Task: estimate the r²SCAN result for spinel magnesium thioaluminate.
Answer: average volume per atom 18.9 Å³/atom
When MgAl2S4 (Pnma) is measured, the volume is 19.10 Å³/atom (diffraction).